Calculated properties

Compound & Symmetry & Case & measured & Theory & Remark & Result \\
\hline
NbSi & Fm-3m, #225 & - & - & DFT (LDA) & - & near-Fermi-level density of states (DOS, window half-width ≈ 0.2 eV) 0.718 states/eV per atom; mean Fermi velocity ⟨v$_F$⟩ 5.215 10⁵ m/s \\
V$_3$Cu & Cmmm, #65 & - & - & DFT (LDA) & - & near-Fermi-level density of states (DOS, window half-width ≈ 0.2 eV) 0.954 states/eV per atom; mean Fermi velocity ⟨v$_F$⟩ 3.150 10⁵ m/s \\
TiPdSi2 & Pmn21 & - & - & DFT (LDA) & - & near-Fermi-level density of states (DOS, window half-width ≈ 0.2 eV) 0.430 states/eV per atom \\
Ta$_2$TiSi$_2$C$_5$ & P3m1, #156 & - & - & WC & - & near-Fermi-level density of states (DOS, window half-width ≈ 0.2 eV) 0.326 states/eV per atom \\
Ti$_2$MoAl & P4/mmm, #123 & - & - & hybrid DFT (HSE06) & - & near-Fermi-level density of states (DOS, window half-width ≈ 0.2 eV) 0.396 states/eV per atom; mean Fermi velocity ⟨v$_F$⟩ 5.620 10⁵ m/s \\
Si3C & R3m & at 10 GPa & - & r2SCAN+rVV10 & doubtful: the result may owe much to the strain of another method's geometry & near-Fermi-level density of states (DOS, window half-width ≈ 0.2 eV) 0.198 states/eV per atom; mean Fermi velocity ⟨v$_F$⟩ 8.723 10⁵ m/s \\
Y$_2$AsBi & P4/nmm, #129 & - & - & DFT (r2SCAN) & - & near-Fermi-level density of states (DOS, window half-width ≈ 0.2 eV) 0.186 states/eV per atom \\
LaW2Si2C & P4/mmm & - & - & rVV10 & - & near-Fermi-level density of states (DOS, window half-width ≈ 0.2 eV) 0.430 states/eV per atom \\
SnSTe & P6$_3$mc, #186 & -1% [1-100] uniaxial strain & - & PBEsol+D3(BJ) & - & near-Fermi-level density of states (DOS, window half-width ≈ 0.2 eV) 0.309 states/eV per atom \\
TaPd$_2$Ni & P4/mmm, #123 & (001)-plane biaxial strain: -3.6% & - & DFT (LDA) & - & near-Fermi-level density of states (DOS, window half-width ≈ 0.2 eV) 1.699 states/eV per atom; mean Fermi velocity ⟨v$_F$⟩ 1.778 10⁵ m/s; highest spin magnetic moment among all atomic sites 0.000 Bohr magnetons; energy difference ΔE with respect to the unstrained lattice 44.76 meV atom⁻¹; ⟨σ$_∥$⟩ (tension positive) -15.13 GPa \\
SrTiPt$_2$Ga & I-4m2, #119 & (001)-plane biaxial strain: -1% & - & LAK & - & near-Fermi-level density of states (DOS, window half-width ≈ 0.2 eV) 0.897 states/eV per atom; energy difference ΔE with respect to the unstrained lattice 1.891 meV atom⁻¹; ⟨σ$_∥$⟩ (tension positive) -1.465 GPa \\
Ni$_3$In$_2$Bi & P-6m2, #187 & - & - & revTPSS & doubtful & near-Fermi-level density of states (DOS, window half-width ≈ 0.2 eV) 0.445 states/eV per atom \\
B19 TiAu & Pmma, #51 & (100)-plane biaxial strain: -3% & unstrained TiAu (orthorhombic Pmma): ordered moment 0.15 μB (for Ti, neutron diffraction) & TPSS & - & near-Fermi-level density of states (DOS, window half-width ≈ 0.2 eV) 0.921 states/eV per atom; mean Fermi velocity ⟨v$_F$⟩ 3.166 10⁵ m/s; degree of spin polarisation around E$_F$ 12.82 %; highest spin magnetic moment among all atomic sites 0.665 Bohr magnetons \\
MgPt2Ni & Cmmm & +6.75% shear strain between [010] and [100] & - & DFT-PBEsol & - & near-Fermi-level density of states (DOS, window half-width ≈ 0.2 eV) 0.978 states/eV per atom; mean Fermi velocity ⟨v$_F$⟩ 3.553 10⁵ m/s; highest spin magnetic moment among all atomic sites 0.000 Bohr magnetons; energy difference ΔE with respect to the unstrained lattice 21.96 meV atom⁻¹; τ$_{shear}$ 7.522 GPa \\
MgZrRhIn & F-43m & - & - & DFT (LDA) & - & near-Fermi-level density of states (DOS, window half-width ≈ 0.2 eV) 0.515 states/eV per atom; mean Fermi velocity ⟨v$_F$⟩ 3.668 10⁵ m/s; Hill shear modulus 30.97 GPa; E$_{VRH}$ 85.92 GPa; elastic stiffness constant C$_{11}$ 145.5 GPa; elastic stiffness constant C$_{12}$ 117.7 GPa \\
Pd7Zn & I4/mmm & - & - & DFT (r2SCAN) & - & near-Fermi-level density of states (DOS, window half-width ≈ 0.2 eV) 1.211 states/eV per atom \\
MnRh & Pm-3m, #221 & (110)-plane biaxial strain: +2.4% & unstrained MnRh (tetragonal CuAu (L1_0) type, P4/mmm): ordered moment 2.3 μB (for Mn, 77 K, neutron diffraction) & DFT (r2SCAN) & - & near-Fermi-level density of states (DOS, window half-width ≈ 0.2 eV) 0.907 states/eV per atom; mean Fermi velocity ⟨v$_F$⟩ 3.831 10⁵ m/s; degree of spin polarisation around E$_F$ 60.16 %; highest spin magnetic moment among all atomic sites 3.834 Bohr magnetons; energy difference ΔE with respect to the unstrained lattice 15.45 meV atom⁻¹; ⟨σ$_∥$⟩ (tension positive) 6.654 GPa \\
TaNb$_3$AsBi$_3$ & Pmm2, #25 & -2.4% [010] uniaxial strain & - & hybrid DFT (HSE06) & - & near-Fermi-level density of states (DOS, window half-width ≈ 0.2 eV) 0.199 states/eV per atom; energy difference ΔE with respect to the unstrained lattice 4.319 meV atom⁻¹; σ$_{uniaxial}$ (tensile > 0) -2.686 GPa \\
Y$_4$PNS$_2$ & P2/m, #10 & - & - & rev-vdW-DF2 & - & near-Fermi-level density of states (DOS, window half-width ≈ 0.2 eV) 0.295 states/eV per atom \\
TaPdGeSi & Pmn2$_1$, #31 & - & - & hybrid DFT (HSE06) & - & near-Fermi-level density of states (DOS, window half-width ≈ 0.2 eV) 0.384 states/eV per atom; Hill shear modulus 46.85 GPa; E$_{VRH}$ 128.0 GPa; isotropic Poisson ratio (VRH) 0.366; polycrystalline P-wave velocity 4.689 km/s; transverse acoustic velocity v$_T$ in polycrystalline form 2.154 km/s \\
LaPt$_2$In$_2$B & P4/mmm, #123 & - & - & vdW-DF-cx & - & near-Fermi-level density of states (DOS, window half-width ≈ 0.2 eV) 0.610 states/eV per atom \\
alpha′-Ag$_3$In & Pm-3m, #221 & +0.5% [111] uniaxial strain & - & BEEF-vdW & - & near-Fermi-level density of states (DOS, window half-width ≈ 0.2 eV) 0.324 states/eV per atom; mean Fermi velocity ⟨v$_F$⟩ 11.75 10⁵ m/s \\
TiTa$_3$Si$_2$ & Fmm2, #42 & biaxially strained by +1.5% in the (001) plane, cell otherwise fixed & - & optB88-vdW & - & near-Fermi-level density of states (DOS, window half-width ≈ 0.2 eV) 0.641 states/eV per atom \\
Ba$_2$Cu$_3$Al & Cm, #8 & - & - & TM & - & near-Fermi-level density of states (DOS, window half-width ≈ 0.2 eV) 0.696 states/eV per atom \\
Pt$_2$AgAu & P2/m, #10 & biaxially strained by +2% in the (001) plane, cell otherwise fixed & - & r2SCAN+SOC & - & near-Fermi-level density of states (DOS, window half-width ≈ 0.2 eV) 0.507 states/eV per atom; mean Fermi velocity ⟨v$_F$⟩ 5.578 10⁵ m/s; energy difference ΔE with respect to the unstrained lattice 17.43 meV atom⁻¹; ⟨σ$_∥$⟩ (tension positive) 8.105 GPa \\
TaTiFe$_4$ & F-43m, #216 & - & - & hybrid DFT (HSE06) & doubtful & near-Fermi-level density of states (DOS, window half-width ≈ 0.2 eV) 0.485 states/eV per atom; degree of spin polarisation around E$_F$ 22.89 %; highest spin magnetic moment among all atomic sites 2.824 Bohr magnetons \\
Hf$_2$GaC & P6$_3$/mmc, #194 & - & - & hybrid DFT (HSE06) & - & near-Fermi-level density of states (DOS, window half-width ≈ 0.2 eV) 0.217 states/eV per atom \\
PbSiGe$_6$ & I-4, #82 & (001)-plane biaxial strain: +3% & - & DFT (LDA) & - & near-Fermi-level density of states (DOS, window half-width ≈ 0.2 eV) 0.027 states/eV per atom; energy difference ΔE with respect to the unstrained lattice 15.03 meV atom⁻¹; ⟨σ$_∥$⟩ (tension positive) 3.262 GPa \\
InGa3N3As & Cm & - & - & hybrid DFT (HSE06) & - & near-Fermi-level density of states (DOS, window half-width ≈ 0.2 eV) 0.024 states/eV per atom \\
Mg2Ir3Zn3 & Amm2 & - & - & vdW-DF2 & doubtful: this method may have relaxed the cell to another structure than the given one & near-Fermi-level density of states (DOS, window half-width ≈ 0.2 eV) 0.508 states/eV per atom \\
NiAs-type NbS & P63/mmc & - & - & HISS & - & near-Fermi-level density of states (DOS, window half-width ≈ 0.2 eV) 0.478 states/eV per atom; mean Fermi velocity ⟨v$_F$⟩ 7.605 10⁵ m/s \\
B2 RuAl & Pm-3m & -4.5% uniaxial strain along [111] & - & vdW-DF-cx & - & near-Fermi-level density of states (DOS, window half-width ≈ 0.2 eV) 0.754 states/eV per atom; mean Fermi velocity ⟨v$_F$⟩ 5.734 10⁵ m/s; polarization-averaged intraband plasma energy 7.951 eV; ω$_p$ (basal plane) 7.885 eV; c-axis Drude plasma frequency 8.079 eV; ρ × λ (directional average) 5.548 10⁻¹⁶ Ω m² \\